Computed values

According to r2SCAN, Rh2IrSb3Te3 [P21] has a cell volume per atom of 22.6 A^3/atom.
At the PBE level, FeCrVO7 [Pm] shows a formation energy of -1.79 eV atom⁻¹.
At the r2SCAN+U level, Li3CoFe2O6 [C2/m] shows a mass density of 4.40 g/cm^3.
According to r2SCAN, RePt2Ag [R-3m] has a formation energy of -0.01 eV atom⁻¹.
According to PBE, HfNiGa [P-6m2] has a calculated bandgap energy of 0.00 eV.
At the r2SCAN level, SrYPb [I4/mmm] (no spin) shows a formation energy of -0.66 eV atom⁻¹.
At the HSE06 level, NiMnSe2 [P-3m1] shows a calculated smallest direct band-gap energy Eg,dir of 1.69 eV.
According to r2SCAN+U, LiMgVF7 [C2221] (element: Li) has an energy above hull after full Li removal of 45 meV per atom.
At the r2SCAN level, Tm4MgS7 [P63] shows a cell volume per atom of 23.9 A^3/atom.
At the HSE06 level, Li2BaMg(PO4)2 [P-3] shows a formation energy of -2.74 eV atom⁻¹.
At the HSEsol level, Fr2TlScCl6 [P21] shows a magnetic moment per atom of 0.00 μB per atom.
At the r2SCAN+U level, La2YMn3O9 [Pnma] shows a formation energy of -3.01 eV atom⁻¹.
According to HSE06, LiMnP [P4/nmm] has a magnetic moment per atom of 0.00 μB per atom.
At the r2SCAN+U level, SrCr3O4 [Pm-3n] shows a formation energy of -2.18 eV atom⁻¹.
According to PBE, MnGaSi [P4/nmm] has a mass density of 5.98 g/cm^3, an energy relative to competing phases of 128 meV per atom, an E_coh per atom of 3.89 eV atom⁻¹ and a density of states at the Fermi energy of 0.57 per eV per atom.
At the r2SCAN level, Mn8FeGe [I41/amd] shows a formation energy of -0.04 eV atom⁻¹.
According to r2SCAN+rVV10, (NH2S2Cl)2(S2Cl2)(Cl2)2 [C2] has a mass density of 1.93 g/cm^3, an energy relative to competing phases of 197 meV per atom and an E_coh per atom of 2.59 eV atom⁻¹.
According to AFQMC on cohesion (against r2SCAN), RbKO [F-43m] has an auxiliary-field quantum Monte Carlo correction to the cohesive energy of 0.01 eV atom⁻¹.
At the r2SCAN+D4 level, C6HO6N3Br2 [C2] shows a cell volume per atom of 14.0 A^3/atom. Experimentally, it has a volume of 14.61 Å³/atom (296 K, diffraction).
According to PBE, TaRuSi [Ima2] has a bulk modulus of 241 GPa.
At the r2SCAN level, NaSnBi [P63mc] shows a formation energy of -0.24 eV atom⁻¹.
At the r2SCAN level, TlCuMnS2 [Cc] shows a magnetic moment per atom of 0.00 μB per atom.
At the HSE06 level, KNaO [P-43m] shows a formation energy of -1.03 eV atom⁻¹.
At the r2SCAN+U fit to orders level, NiFe3O5F [P21] shows a spin-wave bandwidth (total-energy mapping method) of 107 meV, a Weiss constant from a fit to ordered spin states of -880 K, a spin-wave speed c from a spin model fitted to the energies of magnetic orderings of 29.1 km/s and a mean-field T_N from exchange constants fitted to magnetic orderings of 892 K.
At the r2SCAN level, ordered BaFe2As0.5P1.5 [Amm2] shows a mass density of 5.56 g/cm^3, an energy relative to competing phases of 4 meV per atom, an E_coh per atom of 4.35 eV atom⁻¹ and a density of states at the Fermi energy of 0.11 per eV per atom.
At the r2SCAN level, Li5RhO4 [C2/m] shows a magnetic moment per atom of 0.00 μB per atom.
According to a learned potential, which relaxed it where DFT didn't, Ca2Fe3O8 [R-3m] has a MLIP-optimized volume of 11.37 A^3/atom, a formation energy of the structure optimised solely with a machine-learnt potential of -1.963 eV atom⁻¹ and an energy above hull (E_hull) from relaxation with only a machine learning interatomic potential of 108 meV per atom.
According to PBEsol, Rb2Tl8S5 [I422] has a cell volume per atom of 29.4 A^3/atom.
At the r2SCAN level, Sc2ThS4 [P2/m] shows a cell volume per atom of 22.4 A^3/atom.
According to r2SCAN+U, Sr2Ni3Te2O12 [C2] has a magnetic moment per atom of 0.00 μB per atom.
According to HSE06, monoclinic LiYO2 [P21/c] has a calculated smallest direct band-gap energy Eg,dir of 5.80 eV.
At the r2SCAN+U level, NaGeVO4 [Pnma] shows a formation energy of -2.15 eV atom⁻¹.